| Crystal | Symmetry | Functional | Volume [A^3/atom] | experimental value |
|---|---|---|---|---|
| RbNb3O6(TeO3)2 | Pbcm | r²SCAN | 14.7 | - |
| AmCu2NaF8 | No. 97 | r²SCAN | 12.8 | - |
| CrFe5Al2 | I4/mmm | r²SCAN | 12.5 | - |
| Y4O4S3 | Amm2 | r²SCAN | 16.9 | - |
| RaPtCm2O5 | No. 127 | r²SCAN | 15.2 | - |
| Sc2TmK3S6 | No. 12 | r²SCAN | 23.7 | - |
| CuSmS2 | No. 14 | r²SCAN | 19.3 | volume = 19.28 Å³/atom (diffraction) |
| AuFrSe2 | No. 127 | r2SCAN+rVV10 | 32.9 | - |
| Cs2Np2PO4F7 | No. 14 | r²SCAN | 16.4 | - |
| CsPbPuI6 | P312 | r2SCAN+rVV10 | 50.7 | - |
| In6Sr2BaO12 | No. 174 | r²SCAN | 13.7 | - |
| Ba2ZrTaS6 | R-3m | r²SCAN | 24.6 | - |
| TiNbSn2Sb2 | P4mm | r²SCAN | 21.9 | - |
| SnZn2Ti3 | No. 65 | r²SCAN | 16.8 | - |
| BiPd2Mg6 | No. 71 | r²SCAN | 21.3 | - |
| Al3Ba4Si | No. 25 | r²SCAN | 36.7 | - |